DFT results

CdS [P63mc], started as P63mc by r²SCAN => computed bandgap 1.6 eV [observed: CdS (phase not stated): band gap 2.42 eV (direct, bulk)]
zincblende CdSe [F-43m, cubic], -3% uniaxial deformation along [001] by B3LYP => computed bandgap 1.5 eV [observed: unstrained CdSe (zincblende, F-43m): band gap 1.67 eV]
Sr2TaSnO6 [Fm-3m] by LDA => computed bandgap 0.0 eV
MgHgSeTe [R3m, rhombohedral], -3% uniaxial deformation along [1-100] by HSE06@PBE => computed bandgap 0.9 eV
YScAlN$_3$ [P3m1, trigonal], -1.2% uniaxial deformation along [1-100] by GW (G₀W₀@LDA) => computed bandgap 1.1 eV
ZrSiSe$_4$ [Cmmm, orthorhombic] by PW91 => computed bandgap 0.0 eV
InAs [P6$_3$mc, hexagonal], in the unit cell of InSb by HSE03 => computed bandgap 0.0 eV [observed: unstrained InAs (cubic, F-43m): band gap 0.36 eV (300 K)]
CdZnSi2O6 [R3], +3% biaxial strain in the (0001) plane by PBE+D3(BJ) => computed bandgap 2.7 eV
Mo$_2$Se$_3$Te [P3m1, trigonal] by HSE06 => computed bandgap 1.1 eV [observed: Mo2Se3Te (alloy, P63/mmc): optical gap 1.42 eV (1 layer, photoluminescence peak)]
Mg2Hg3Zn3S8 [P3m1], +1% biaxial strain in the (0001) plane by HSE06@PBE => computed bandgap 1.3 eV
NbTaC$_2$ [P4/mmm, tetragonal] by AM05 => computed bandgap 0.0 eV
Cs$_2$AgSbCl$_6$ double perovskite [Fm-3m, cubic] by PBE0@PBE => computed bandgap 3.0 eV
CuGaCl$_4$ [Cmmm, orthorhombic] by MS2 => computed bandgap 0.4 eV
Mn$_3$Co$_3$Pt$_2$ [P-4m2, tetragonal], +1% uniaxial deformation along [001] by GGA-PBE => computed bandgap 0.0 eV
cuprite (Cu$_2$O) by LDA (VWN) => computed bandgap 0.6 eV [observed: band gap 2.2 eV (direct)]
orthorhombic GeS [Pnma] by GW (G₀W₀@PBE) => computed bandgap 1.7 eV [observed: band gap 1.8 eV (300 K)]
delta-MoN [P63mc], -3% uniaxial strain along [1-100], other dimensions held by r²SCAN => computed bandgap 0.0 eV [observed: unstrained MoN (P63mc): band gap 0 eV (a metal, no gap)]
PtCoSi2 [Pmc21] by LDA => computed bandgap 0.0 eV
Hf$_2$ZrTiO$_8$ [P2/m, monoclinic], uniaxially strained by +1.5% along [001], zero transverse strain by GGA-PBEsol => computed bandgap 2.3 eV
Al$_2$AsSb [P3m1, trigonal], +2% uniaxial deformation along [1-100] by GW (G₀W₀@PBE) => computed bandgap 1.1 eV
ZrTiSi$_2$ [Pmmn, orthorhombic], at a pressure of 4 GPa by GGA-PBEsol => computed bandgap 0.0 eV
Rb$_2$KAsF$_6$ [Fm-3m, cubic] by mBJ => computed bandgap 5.8 eV
FePtNi$_6$ [Cmcm, orthorhombic], +1.5% equibiaxial strain in (010) by rVV10 => computed bandgap 0.0 eV
Ba$_2$ZrSnO$_6$ [P4/mmm, tetragonal] by HSE06@PBE => computed bandgap 4.0 eV [observed: BaZr0.5Sn0.5O3 (alloy, Pm-3m): band gap 4.2 eV (UV-vis diffuse reflectance at room temperature)]